crystal; symmetry; case; method; volume [Å³ per atom]; lab value
SrCa2As2; P-3m1; -; DFT (PBEsol); 30; -
LaPd2PtAuAg; Cm; -; DFT (PBEsol); 18; -
Li2Na2STe; P4mm; -; DFT (PBEsol); 22; -
MgZnS2; I-42d; external pressure of 1 GPa; DFT (PBEsol); 21; -
SrH2PbO2Cl2; Cm; -; DFT (r2SCAN); 18; -
Ta2WB6; R-3m; -; DFT (r2SCAN); 9; -
MgYScPt2; I-4m2; biaxially strained by +1% in the (001) plane; PET-OMat-S (machine-learned potential); 21; -
rock-salt indium phosphide; -; -; DFT (r2SCAN); 21; InP (F-43m): volume = 25.03 Å³/atom (diffraction)
Ta2MoIr; Fm-3m; -; mBEEF; 16; -
Ca2MgAg; Cmmm; -; DFT (r2SCAN); 28; -
Lu3Pd6Ag2Au; C2/m; -; PET-OMat-S (machine-learned potential); 18; -
Sn3P4; P-43m; -; PET-OMAD-S (machine-learned potential); 24; -
CuSnAsSe; R3m; -; hybrid DFT (HSE06); 25; -
Pd3Al; Pm-3m; -; DFT (PBEsol); 14; -
InGaPSb; P222_1; -; vdW-DF3-opt2; 27; -
Ti2NiAu; P4mm; -; MACE-MPA-0 (machine-learned potential); 15; -